Calculated properties

orthorhombic Ca2BiNbO6 [No. 25] | rVV10 (remark: without LO-TO splitting) | highest-frequency Γ mode without LO–TO splitting: 756 cm-1
smithsonite (ZnCO3) [No. 167] | DFT-LDA | average electron effective mass: 0.69 m_e
cubic NbRu2Pt [No. 225] | PET-MAD-S 1.6 (machine-learned potential) | softest optical mode frequency at q = 0 (negative if unstable): 128.8 cm-1
WMo3Se6Te2 [P3m1] | rev-vdW-DF2 | harmonic average of the effective mass of holes over crystal directions: 1.260 m_e
rhombohedral PbBi2SnO6 [No. 146] | r²SCAN (remark: doubtful) | average electron effective mass: 0.83 m_e
rhombohedral Ir3VO6 [No. 146] | rev-vdW-DF2 | net magnetization: 0.20 μB per atom
2H-SiGe, under 2 GPa | HSE | calculated energy gap: 0.96 eV; vs expt.: Si0.5Ge0.5 (alloy, amorphous): optical gap = 1.45 eV (film, hydrogenated a-Si,Ge:H, about 50 at.% Ge, glow discharge, Tauc plot)
orthorhombic MnFePdNi5 [No. 38], biaxial ε∥ = -1.5%, (001) plane | GGA-PBE | maximum first-shell bond length around nickel: 2.671 Å | out-of-plane strain normal to (001): 1.660 %
cubic KH [No. 225] | GGA-PBEsol | average ε∞: 2.846 | static refractive index n(0) averaged over directions: 1.687 | birefringence (ne − no): 0.000; vs expt.: refractive index = 1.453 (cubic, at 589 nm)
monoclinic CdZnNb2S7 [No. 5] | GGA-PBEsol | calculated energy gap: 0.64 eV
cubic HgTe [No. 216] | PBE+D3 (remark: without LO-TO splitting) | highest-frequency Γ mode without LO–TO splitting: 113 cm-1; vs expt.: HgTe (zinc blende, F-43m): highest zone-centre phonon = 116 cm⁻¹ (film, 1.5 K, resonant Raman scattering)
Nb3Mo3AgAl [Pmm2], +2.4% uniaxial strain along [010] | r²SCAN | unit-cell parameter a: 5.067 Å | length of lattice vector b: 5.234 Å | cell length c: 5.041 Å | density: 8.713 g/cc | ⟨dNN⟩: 2.562 Å | shortest center-to-vertex distance in the Mo coordination polyhedron: 2.440 Å
monoclinic Ga5ScN6 [No. 8] | GGA-PBEsol | average of the 4 shortest interatomic distances from the Sc site: 2.064 Å
trigonal GaBBi2 [No. 156], biaxial ε∥ = -0.8%, (0001) plane | GGA-PBE | density of states within about 0.2 eV of the Fermi energy: 0.238 states/eV per atom | avg. in-plane stress (+ = tension): -0.743 GPa
orthorhombic Mg3ZnO4 [No. 65], biaxial ε∥ = +2.4%, (001) plane | GGA-PBEsol | static k value: 15.0
rhombohedral NbSiC2 [No. 160] | PET-OMat-S (machine-learned potential) | modulus of rigidity (Hill average): 79.10 GPa | Young's modulus E in the Hill approximation: 207.6 GPa | C11: 323.7 GPa | C12: 107.4 GPa | C13: 105.2 GPa | C33: 381.1 GPa
beta-BiI [C2/m] | rVV10 | atomic volume: 41.2 Å3/atom; vs expt.: volume = 39.78 Å³/atom (diffraction)
orthorhombic Ti4Hf4CN7 [No. 38], under 5 GPa | GGA-PBE | density of states within about 0.4 eV of the Fermi energy: 0.327 states/eV per atom
orthorhombic TiMo [No. 67] | DFT-LDA | ΔEf: -0.04 eV atom⁻¹
β-SnTe | r2SCAN+SOC | longitudinal sound velocity vl (polycrystalline): 3.637 km/s | polycrystalline transverse sound velocity: 2.173 km/s | Debye temperature from elastic constants: 224.9 K; vs expt.: longitudinal speed of sound = 3.23 km/s (298 K), transverse speed of sound = 1838 m/s, or 1.838 km/s, Debye temperature = 132 K (cubic)
rocksalt VN | DFT-LDA | ΔEf: -1.37 eV atom⁻¹; vs expt.: formation enthalpy = -220 kJ/mol
tetragonal Cs2Pb2Cl3Br3 [No. 115] | PBE+D3 (remark: doubtful: it includes the strain energy of another functional's geometry) | ΔEf: -1.66 eV atom⁻¹
tetragonal AgGaO2 [No. 122] | MACE-MPA-0 (machine-learned potential) (remark: without LO-TO splitting) | highest-frequency Γ mode without LO–TO splitting: 670 cm-1; vs expt.: AgGaO2 (3-layer polytype, R-3m): highest zone-centre phonon = 674 cm⁻¹ (powder, Raman)
monoclinic Mo3GeSi5 [No. 8] | GGA-PBE | average of the 10 shortest interatomic distances from the Mo site: 2.640 Å